Computed values

Ga (#2) by r²SCAN => volume 18.1 Å3/atom; vs observed: Ga (Cmcm): volume 18.63 Å³/atom (220 K, diffraction)
Cu2Ni3Ba (#191) by HSE12s => volume 15.6 Å3/atom
IrMoSr (#129) by HSE12s => volume 24.0 Å3/atom
Pt4Ge (Cmmm) by HSE06 => volume 16.0 Å3/atom
La2Si3 (Imm2) by HISS+SOC => volume 24.9 Å3/atom
ordered ZrTe0.5Se0.5 (#74) by r2SCAN+D3(BJ) => volume 23.5 Å3/atom
powellite (MoCaO4) by r²SCAN => volume 13.0 Å3/atom; vs observed: volume 12.98 Å³/atom (diffraction)
LiAlSe2O8 (C2/m) by SevenNet-0 (machine-learned potential) => volume 12.5 Å3/atom